FeCr5S8 (#10)
functional: r2SCAN meta-GGA
magnetic moment: 0.86 μB/atom

antimony telluride (#59)
functional: r²SCAN+D4
enthalpy of formation: 0.04 eV/atom
experiment: Sb2Te3 (rhombohedral, R-3m): formation enthalpy = -56.5 kJ/mol (298 K)

PdBi (#215)
functional: r2SCAN meta-GGA
enthalpy of formation: -0.14 eV/atom

magnesium chloride (#60)
functional: HSE06 hybrid DFT
theoretical E_gap: 6.17 eV
experiment: MgCl2 (R-3m): band gap = 9.2 eV

LuSeCl (#59)
functional: r²SCAN+rVV10
calculated density: 5.94 g/cm³
energy relative to competing phases: 7 meV/atom
energy of cohesion: 5.19 eV/atom

Rb2Li2SnO4 (#2)
functional: r2SCAN meta-GGA
enthalpy of formation: -1.82 eV/atom

KRh2B2 (#70)
functional: r2SCAN meta-GGA
magnetic moment: 0.00 μB/atom

AlO2H (R-3m)
functional: DFT (PBE)
magnetic moment: 0.00 μB/atom

Li2VO2(PO4) (Pna21)
functional: r²SCAN+U
mean atomic volume: 10.2 A^3/atom

NiU3O10 (#2)
functional: r²SCAN+U
enthalpy of formation: -2.90 eV/atom

RbInSe2 (I-42d)
functional: r²SCAN+rVV10
mean atomic volume: 33.0 A^3/atom
experiment: RbInSe2 (C2/c): volume = 32.77 Å³/atom (diffraction)

CaPd2Cd (Cmmm), no spin
functional: r2SCAN meta-GGA
enthalpy of formation: -0.59 eV/atom

Pd4SnSb12 (Im-3)
functional: r2SCAN meta-GGA
magnetic moment: 0.00 μB/atom

AuSBr (#14)
functional: r²SCAN+D4
mean atomic volume: 26.3 A^3/atom

KCuFe2O4 (#4), transition: Néel
functional: PBE force theorem
Curie–Weiss temperature from the magnetic force theorem: -2076 K
width of the magnon spectrum from force-theorem calculations: 356 meV
spin-wave velocity (magnetic force theorem): 125.2 km s⁻¹

SrCaZn4N4 (#164), anion: N
functional: r2SCAN meta-GGA
reaction energy for hydrolysis to NH3: -2.42 eV per H₂O

Li5V2Mo3O10 (P1)
functional: r²SCAN+U+rVV10
enthalpy of formation: -2.21 eV/atom

LiTiVO4 (Imma)
functional: r²SCAN+U
largest site-resolved magnetic moment: 1.49 μ_B
magnetization: 0.00 T
lowest energy among non-FM spin configurations, referenced to FM: -8 meV per magnetic atom

NiTeO3·H2O (#4)
functional: r²SCAN+U
calculated density: 4.27 g/cm³
energy relative to competing phases: 14 meV/atom

Mn3C4Sb (#12)
functional: r²SCAN+rVV10
largest site-resolved magnetic moment: 3.66 μ_B
magnetization: 0.30 T
spin polarization ratio at the Fermi energy (absolute value): 93 %
lowest energy among non-FM spin configurations, referenced to FM: -160 meV per magnetic atom

Na3Ba2SrP3 (P-62m)
functional: HSEsol
magnetic moment: 0.00 μB/atom

GdNi2Ge2 (#139)
functional: DFT (PBE)
enthalpy of formation: -0.69 eV/atom

SrZr(BO3)2 (#148)
functional: DFT (PBE)
mean atomic volume: 12.6 A^3/atom

Ni2SBr2 (#194)
functional: r²SCAN+rVV10
enthalpy of formation: -0.60 eV/atom